Simulation summary

[MACE-MPA-0 (machine-learned potential)] tetragonal PbTiO3 (P4mm): V/N = 14.4 Å3/atom [measured: volume = 12.67 Å³/atom (158 K, diffraction)]
[PET-MAD-S 1.6+D3(BJ) (machine-learned potential)] Sn2SiGeO8 (Pmmm), +1% uniaxial strain along [100]: V/N = 10.4 Å3/atom
[PBE+U] Ba2SrTi3O9 (Cm, No. 8) (remark: doubtful): m_e* = 0.66 m_e
[r2SCAN] MgZnO2 (R-3m): V/N = 9.5 Å3/atom
[PBE] W3VS7Se (P3m1), +2% biaxial strain in the (0001) plane, other dimensions held: mean density of states in a window of roughly ±0.4 eV centred on E_F = 0.160 states/eV per atom, near-E_F spin polarization = -31.42 %, highest spin magnetic moment among all atomic sites = 1.002 Bohr magnetons
[PBE] MoSi2C3 (P3m1, No. 156): ρ_calc = 4.595 g/cm3, average nearest-neighbour interatomic distance = 1.920 Å, a-axis lattice constant = 3.113 Å, lattice constant c = 8.100 Å, mean bond length between the Mo site and its 4 nearest neighbours = 2.047 Å
[PBE] PbGe4Se2Te3 (I4mm): V/N = 28.5 Å3/atom
[PBE] TiZr5N6 (C2/m, No. 12): V/N = 11.8 Å3/atom
[PBE] β-HgS (F-43m, No. 216): polycrystalline P-wave velocity = 3.156 km s⁻¹, isotropic aggregate V_S = 1.467 km s⁻¹, elastic-constant Debye temperature T_D = 163.8 K [measured: HgS (cinnabar, P3121): longitudinal speed of sound = 2.4 km/s, transverse speed of sound = 1.27 km/s; HgS (phase not stated): Debye temperature = 152 K (calorimetric, extrapolated to 0 K)]
[r2SCAN] W3Ge2Si4 (Cm, No. 8), +0.75% (100) biaxial strain: first-shell W bond distance (max.) = 2.725 Å, strain along the (100) plane normal = -0.249 %
[PBEsol] MnInAl (Fmmm, No. 69), -0.8% (010) biaxial strain: a-axis lattice constant = 5.487 Å, b-axis length = 8.435 Å, lattice constant c = 9.072 Å, ρ_calc = 6.225 g/cm3, average nearest-neighbour interatomic distance = 2.565 Å, shortest In nearest-neighbour distance = 2.659 Å
[PBE] GeHf2C2Sn (P3m1): V/N = 18.9 Å3/atom
[r²SCAN+rVV10] BN (P-6m2, No. 187) (remark: without LO-TO splitting): highest phonon wavenumber at q = 0 (without LO–TO splitting) = 1367 cm^-1 [measured: BN (hexagonal, AA' stacking, P63/mmc): highest zone-centre phonon = 1366 cm⁻¹ (Raman spectroscopy)]
[PBEsol] Y2Ni2BiSb (R3m, No. 160), -1.5% (0001) biaxial strain: strain along the (0001) plane normal = 1.212 %
[PBEsol] CuBr (Fm-3m, No. 225) (remark: doubtful: the gap is so narrow that the bands may be crossed or inverted): calculated band gap = 0.06 eV [measured: CuBr (F-43m): band gap = 3.08 eV]
[PBEsol] MoHfSiN (R3m, No. 160): formation enthalpy = -0.69 eV per atom